Crystal & Symmetry & System & Theory & Remark & Result & lab value \\
\hline
4H-SrMnO₃ & - & - & DFT-PBEsol & not the ground state & maximum atom-resolved spin moment 2.637 Bohr magnetons; ΔE relative to C2221 5.40 meV atom⁻¹ & SrMnO3 (cubic, Pm-3m): ordered moment = 2.6 μB (for Mn, 77 K) \\
IrCo₃Si₄ & R3 & -2% biaxial strain in the (0001) plane & DFT-PBE & without LO-TO splitting & top zone-centre optical mode 429 cm^-1 & - \\
awaruite (Ni₃Fe) & - & on the lattice of Ni3Al & DFT-PBEsol & - & bulk modulus B 196 GPa & - \\
pyrite-type HAlO₂ & - & - & LAK & - & volume per atom 7 A^3/atom & HAlO2 (Pnma): volume = 7.38 Å³/atom (diffraction) \\
beta-InSe & - & - & PBE+D3(BJ) & - & bulk modulus B 26 GPa & InSe (3-layer polytype, R3m): bulk modulus = 35 GPa (ultrasonic measurement) \\
Sr₂ZrTiO₆ & Fm3̄m & - & DFT-PBEsol & without LO-TO splitting & top zone-centre optical mode 844 cm^-1 & - \\
WMoS₃Se & P3m1 & - & DFT-PBEsol & - & computed band-gap energy 0.7 eV & - \\
PbSrHf₂O₆ & P4/mmm & on the lattice of BaSrHf2O6 & HSE06@PBE & - & computed smallest valence-to-conduction band gap at the same k-point 4.719 eV & - \\
VW₂Mo₃C₆ & P3m1 & - & MACE-MPA-0 (machine-learned potential) & - & volume per atom 10 A^3/atom & - \\
α-Hf & - & - & vdW-DF2 & - & minimum optical phonon frequency ω_min at the Γ point (imaginary modes negative) 75.09 cm^-1 & - \\
ZrWTe8 & P422 & +3.6% biaxial strain in the (001) plane & DFT-PBEsol & - & lattice strain perpendicular to the (001) planes -1.457 % & - \\
Ni & - & - & DFT-PBE & - & electronic density of states near the Fermi level (within about 0.2 eV) 1.608 states/eV per atom; ⟨v_F⟩ 2.921 10⁵ m/s; spin polarization near the Fermi level -78.95 %; maximum atom-resolved spin moment 0.644 Bohr magnetons; arithmetic mean of the Voigt and Reuss shear moduli 93.23 GPa; Hill-averaged Young's modulus 240.8 GPa & ordered moment = 0.6 μB (fcc, for Ni, 0 K, neutron diffraction), shear modulus = 76 GPa (electroformed), Young's modulus = 206 GPa (purity >98%) \\
alpha-LiAlO2 & R-3m & +1% biaxial strain in the (0001) plane & PBE+D3(BJ) & - & strain energy per atom 2.405 meV atom⁻¹; average in-plane stress (tensile positive) 4.779 GPa & - \\
LaAgTa2O7 & I-4m2 & - & DFT-PBE & - & lattice parameter a 3.919 angstrom; lattice constant c 21.71 angstrom; crystal density 7.176 g/cc; average nearest-neighbor distance 2.054 angstrom; minimum first-shell distance around O 1.811 angstrom; longest O bond length in the first coordination shell 2.266 angstrom & - \\
CdZn₂O₃ & P6₃mc & - & DFT-PBEsol & - & volume per atom 13 A^3/atom & - \\
InBiSb₄Se₆Te₃ & - & atomically thin sheet, +1.2% biaxial strain in its plane & r²SCAN+D4 & doubtful & electron affinity 4.8 eV & - \\